We ran mBEEF on NbSi2O6 (P-31m) and found that its volume is 9.1 Å³/atom.
We ran DFT-PBEsol on Ni7Mg (Fm-3m) (+1% equibiaxial strain in (001)) and found that its volume is 11.0 Å³/atom.
When KSbI4 (C2/m) is calculated with SevenNet-0+D3(BJ) (machine-learned potential), the volume is 42.3 Å³/atom.
When Y2Co5P2 (P4/mmm) (-3% biaxial strain in the (001) plane) is calculated with DFT-PBEsol, the volume is 13.1 Å³/atom.
We ran mBEEF on iron monoboride (P-6m2) (+1.5% [1-100] uniaxial strain) and found that its volume is 8.0 Å³/atom. Measurements on unstrained FeB (Pnma) find a volume of 8.23 Å³/atom (300 K, diffraction).
When Sc3Rh2Pt (P4/mmm) is calculated with PET-OMAD-S (machine-learned potential), the volume is 16.5 Å³/atom.
When manganese aluminium boride MAB phase (Cmmm) (-1.2% equibiaxial strain in (001)) is calculated with PET-OMat-S (machine-learned potential), the volume is 8.9 Å³/atom. In experiments on unstrained Mn2AlB2 (Cmmm), the volume is 9.35 Å³/atom (diffraction).
When ZrTi2Mo (P4/mmm) is calculated with MS1, the volume is 18.1 Å³/atom.
We ran DFT-PBEsol on WIr2Co (Amm2) and found that its volume is 13.4 Å³/atom.
When AuPd2InSn4 (P-3m1) is calculated with MACE-MPA-0 (machine-learned potential), the volume is 23.4 Å³/atom.
When Y3ZnN (P4/mmm) is calculated with SevenNet-0 (machine-learned potential), the volume is 21.5 Å³/atom.
We ran DFT-r2SCAN on Co2Si3 (P-3m1) and found that its volume is 11.6 Å³/atom.
We ran DFT-r2SCAN on Ca2Pd3AgGa4 (P-4m2) (+0.5% equibiaxial strain in (001)) and found that its volume is 19.2 Å³/atom.
When C8H20AuF6N4P (C2/m) (pressurized to 1 GPa) is calculated with r2SCAN+D3(BJ), the volume is 8.5 Å³/atom. In experiments on C8H20AuF6N4P (C2/m) at ambient pressure, the volume is 9.40 Å³/atom (90 K, diffraction).
When In2GaAs3 (C2/m) (-1% equibiaxial strain in (001)) is calculated with SevenNet-0 (machine-learned potential) (remark: doubtful: this method may have relaxed the cell to another structure than the given one), the volume is 23.2 Å³/atom.
We ran DFT-r2SCAN on hafnium zirconate (P-4m2) (-1.2% equibiaxial strain in (001)) and found that its volume is 10.9 Å³/atom.